Within PET-OMAD-S (machine-learned potential), a neutral Ge vacancy (site 3 of 3) in Y2Pt3PdGe4 (P-4m2) (30-atom cell, from the pure elements) is found to have a formation energy of 2.18 eV.

Within HSE06 hybrid DFT, the (010) surface of Ag2HgSiS3Te (Cm) (7.9 Å film) is found to have a surface energy of 0.19 J/m^2.

an intermetallic PdAg₄Sn(010) slab (No. 12) (8.5 Å film) was studied in r2SCAN meta-GGA, where its surface energy equals 0.93 J/m^2.

Within vdW-DF-cx, a substitutional aluminum impurity at the magnesium site in magnesium iridium phosphide (MgIrP) (No. 62) (1 in 8) is found to have an electronic density of states near the Fermi level (within about 0.4 eV) of 0.331 states/eV per atom.

An atomically thin sheet of Bi₂Cu₂O₂SSe (No. 99) (1 layer) was studied in r²SCAN+rVV10, where its computed Eg equals 0.00 eV. In the lab, bulk BiCuOS0.5Se0.5 (alloy, P4/nmm) shows a band gap of 0.89 eV (infrared diffuse reflectance).

A substitutional copper impurity at the mercury site (next to 2 Se and 2 Te) in Cd₃Hg₂Se₄Te (No. 1) (1 in 6) was studied in r2SCAN meta-GGA, where its lattice parameter a equals 4.357 angstrom, its b equals 6.189 angstrom, its unit cell dimension c equals 11.58 angstrom, its average nearest-neighbor distance at the 4-coordinate dopant site equals 2.489 angstrom and its relative change in volume per atom equals -2.467 %.

Within DFT (PBEsol), the (100) face of lanthanum hafnium arsenide (La₄HfAs₅) (No. 79) (18.8 Å film) is found to have a workfunction of 3.32 eV.

intermetallic MgRh₂ (No. 194) was studied in PET-OMAD-S (machine-learned potential), where its minimum optical phonon frequency ω_min at the Γ point (imaginary modes negative) equals 44.92 cm-1.

ordered W₁.₅Mo₁.₅Ni (No. 99) was studied in mBEEF, where its electronic density of states near the Fermi level (within about 0.4 eV) equals 0.835 states/eV per atom.

A neutral gallium-on-iron antisite in manganese iron gallium nitride (Mn₆FeGaN₂) (No. 225) (40-atom cell) was studied in DFT (PBEsol) (remark: doubtful), where its electronic density of states near the Fermi level (within about 0.4 eV) equals 0.882 states/eV per atom, its spin polarisation of the electronic states near the Fermi level equals -10.65 %, its net spin magnetisation per cell equals 6.082 Bohr magnetons and its largest atomic spin magnetic moment equals 2.575 Bohr magnetons.

a Pb₄SSe₂Te(001) slab (No. 12) (7.1 Å film) was studied in DFT (PBEsol) (remark: doubtful: the cell's symmetry or starting geometry may have kept it from a lower structure), where its electron affinity χ equals 4.94 eV.

Within r2SCAN meta-GGA, an intermetallic CoNi₃Cu₂(100) slab (No. 31) (3.7 Å film) is found to have a workfunction of 4.35 eV.